HISS run on AlN3Ti4 MAX phase, strained +5.4% in shear between [1-100] and [11-20] finished: calculated band gap = 0.00 eV [expt.: unstrained AlN3Ti4 (P63/mmc): band gap = 0 eV (a metal, no gap)]
r2SCAN+rVV10 run on LaYScAlO6 in R3, -1.5% uniaxial strain along [11-20] finished: calculated band gap = 4.86 eV
SCAN run on MgCu2O3 in Pmmn finished: density of states within about 0.4 eV of the Fermi level = 0.348 states/eV per atom
r2SCAN run on Ni3Pt in P63/mmc, #194 finished: density of states within about 0.2 eV of the Fermi level = 1.015 states/eV per atom, spin polarisation near the Fermi level = -71.96 %, largest spin moment on one atom = 0.874 μB, orbital moment of the most magnetic element = 0.031 μB
HSE06 run on Y3Sc3Al2N8 in R3m finished: energy of formation = -1.65 eV per atom
PBEsol run on NbPd12Sb2Zr in I4/mmm, #139, +0.8% strain applied along the [100] axis finished: volume = 15.6 Å³ per atom
r2SCAN run on Lu4O14Sn3Zr in R-3m, #166, with the lattice vectors of Lu4Sn3GeO14 finished: calculated smallest direct gap = 3.976 eV
SevenNet-l3i5 (machine-learned potential) run on Se4SiZr in I41/a, #88 finished: volume = 22.9 Å³ per atom
HSE06 run on Al3O14Si2TaZn3 in P321, #150 finished: density = 4.987 g/cm³, mean distance to the nearest neighbour = 1.755 Å, lattice constant a = 7.736 Å, lattice constant c = 4.742 Å, mean distance from the Zn site to its 8 nearest neighbours = 2.415 Å
r2SCAN run on Cd3MgS3Se in Amm2, #38 finished: hole mass (harmonic mean over directions) = 0.396 m_e, median energy of the optical transitions = 6.215 eV
PBEsol run on CaNaSnTl in F-43m, #216 finished: energy of formation = -0.40 eV per atom
MACE-MPA-0 (machine-learned potential) run on RbSbSr in P63/mmc, #194 finished: shear modulus (Hill average) = 16.19 GPa, Young's modulus (Hill average) = 40.24 GPa, elastic constant C11 = 47.46 GPa, elastic constant C12 = 18.65 GPa, elastic constant C13 = 16.37 GPa, elastic constant C33 = 38.61 GPa
r2SCAN+D4 run on AgF12Sb2 in P-1, #2 (remark: doubtful: the average over energy may be far from the value at the Fermi level itself, and can even change the other way) finished: density of states within about 0.4 eV of the Fermi level = 0.209 states/eV per atom
rVV10 run on C10H6Te2 in P-1, #2 finished: mean electron mass = 1.64 electron masses
PBEsol run on Ca4NiSe6 in R-3c finished: volume = 23.2 Å³ per atom
LAK run on Sr2MnNbO6 in I4/m finished: net moment = 0.40 μB per atom
vdW-DF run on BiCuS2 in I-42d, #122 finished: calculated band gap = 0.49 eV [expt.: BiCuS2 (Pnma): band gap = 1.65 eV]
mBJ run on Ga2O11Si3Sn in P1, #1 finished: mean electron mass = 0.87 electron masses
r2SCAN+rVV10 run on Au3C6CsK2 in C2/m, #12 (remark: doubtful: it includes the strain energy of another functional's geometry) finished: energy of formation = 0.15 eV per atom
HSE06 run on FeO6Sr2W in Fm-3m, #225, spin-polarized, FM (remark: doubtful: the run may have ended in a false, metastable or unconverged electronic or spin state) finished: largest spin moment on one atom = 0.000 μB [expt.: FeO6Sr2W (P21/c): ordered moment = 3.86 μB (for Fe, 10 K, neutron powder diffraction)]
SevenNet-l3i5+D3(BJ) (machine-learned potential) run on B3Ba5FO9 in Cm, #8 finished: energy of formation = -2.95 eV per atom
mBEEF run on O2V in Cmcm, #63 finished: largest spin moment on one atom = 1.831 μB
r2SCAN run on Ag2Cu3Sn in Amm2, #38, +1.2% strain applied along the [100] axis finished: calculated band gap = 0.00 eV
HSE06 run on BiCs3CuRb2Sb in R3m, #160 finished: energy of formation = -0.40 eV per atom
r2SCAN+D3(BJ) run on ZrMo2O8 in P-3m1, -1% uniaxial strain along [1-100] (remark: doubtful: it relaxed to a cell whose proportions differ from the given one's by over 8%) finished: volume = 15.0 Å³ per atom [expt.: unstrained ZrMo2O8 (C2/c): volume = 13.00 Å³/atom (diffraction)]
DD-PBE0 run on ordered BaSe0.5Te0.5 in P4/nmm, #129 finished: calculated smallest direct gap = 2.519 eV
PBEsol run on Ga2LaRh2 in P4/nmm, #129 finished: lowest optical phonon at the zone centre (negative if imaginary) = 45.49 cm⁻¹
HSE06 run on Br6ClCu3I2 in C2/m, #12 finished: calculated band gap = 0.00 eV
HSE06+D3 run on Kr in Im-3m, #229, P = 1.5 GPa finished: volume = 40.6 Å³ per atom
r2SCAN+D3(BJ) run on C24H16F4I2N2 in P-1, +2.4% uniaxial strain along [010], other dimensions held finished: hole mass (harmonic mean over directions) = 3.140 m_e
PBEsol run on Au4In3SbSn2 in P3m1, #156 finished: density of states within about 0.2 eV of the Fermi level = 0.350 states/eV per atom
HSE06+BSE run on BaSiO3 in P212121, -2.4% biaxial strain in the (100) plane finished: refractive index at 589 nm with excitons = 1.793 [expt.: unstrained BaSiO3 (P212121): refractive index = 1.67]